Mg2Cd2CaZnO6 (Cm)
functional: PBEsol+D3(BJ)
remark: doubtful: it includes the strain energy of another functional's geometry
energy of mixing from MgCdZnO3 and MgCdCaO3 in the Cm structure: 24.13 meV/atom

SrBi3(111) (Pm-3m), thickness t = 8.6 Å
functional: PBEsol
work function: 3.7 eV

BiInS3 (Cm)
functional: PET-OMat-S+D3(BJ) (machine-learned potential)
bulk modulus: 38 GPa

MoReS4 (Pmma)
functional: rev-vdW-DF2
density of states within about 0.4 eV of the Fermi level: 0.425 states/eV per atom

SrPbPI (R3m), isolated sheet, 2-layer
functional: rev-vdW-DF2
cleavage energy: 0.6 J/m²

Ta2NbC3 (C2/m), (100) surface, 20.0 Å film
functional: r²SCAN
remark: doubtful: it includes the strain energy of another functional's geometry
surface energy: 1.6 J/m²

Sr2PrSbO6 (Fm-3m)
functional: PBEsol
volume: 15 Å³ per atom

Cd4SeS3 (P-43m)
functional: Stillinger-Weber (force field)
volume: 26 Å³ per atom

Bi2Sb2SeTe5, germanium on the antimony site (Ge_Sb) in a sheet, 1/4 substitution
functional: LDA
remark: doubtful: it includes the strain energy of another functional's geometry
substitution energy: 0.7 eV

FeCoNi (I4mm), (100) surface, 3.7 Å film
functional: revPBE
remark: doubtful: it includes the strain energy of another functional's geometry
surface energy: 2.6 J/m²

monoclinic Cu2SnS3
functional: PBE
lattice constant a: 6.710 Å
lattice constant b: 11.62 Å
lattice constant c: 6.740 Å
density: 4.591 g/cm³
mean distance to the nearest neighbour: 2.336 Å
β of the conventional cell: 109.7 °
experiment: a = 6.653, b = 11.537, c = 6.665 Å (single crystal, single-crystal X-ray diffraction, on the paper's own axes), density 4.708 g/cm³ (monoclinic, X-ray density)

ZrSi2 (Cmcm), (001) surface, 5.5 Å film
functional: PET-OMAD-S (machine-learned potential)
surface energy: 1.8 J/m²

CSi3 (R3m), In substituting for Si (next to 3 C), 1 in 21
functional: PBE
density of states within about 0.4 eV of the Fermi level: 0.143 states/eV per atom

In4PAs3 (R3m), neutral As vacancy (site 2 of 3), 32-atom cell, from the pure elements
functional: PBE
formation energy: 2.3 eV

Al2SeS (R3m), sheet, 2 layers
functional: PBE+D3
remark: doubtful
electron affinity: 4.1 eV

Zn5Se2Te3(11-20) (R3m), thickness t = 8.4 Å
functional: PBEsol
mean distance to the nearest neighbour: 2.493 Å
distance between the film's outermost nuclei: 7.026 Å
shortest distance between two atoms: 2.382 Å

TiSTe, phosphorus on the sulfur site (P_S) in a sheet, in-plane biaxial strain ε = +3%, substitution fraction 1/12
functional: r²SCAN
substitution energy: 1.7 eV

β-quartz GeO2
functional: r²SCAN
calculated band gap: 3.9 eV
experiment: GeO2 (rutile, P42/mnm): band gap 4.68 eV (10 K, optical absorption)

Ge3Si3C2 (P3m1), neutral C vacancy (next to 3 Ge and 1 Si), 32-atom cell, from the pure elements
functional: r²SCAN
formation energy: 0.1 eV

YSc2N3 (P-3m1)
functional: SevenNet-0 (machine-learned potential)
elastic constant C44: 105.0 GPa

BAs, Ge substituting for As in a sheet, 1 in 16
functional: PBEsol
work function: 5.0 eV

Ga3AlAs3Sb (Amm2), mercury on the aluminum site (Hg_Al), 1/4 substitution
functional: r²SCAN
substitution energy: 1.6 eV

wurtzite ZnO (P63mc), (10-10) surface, 8.5 Å film
functional: LDA
surface energy: 1.2 J/m²

Ga8Se7S (P1), neutral interstitial hydrogen (H_i), cell size N_atoms = 32
functional: PBE+D3(BJ)
largest shift of a host atom: 0.520 Å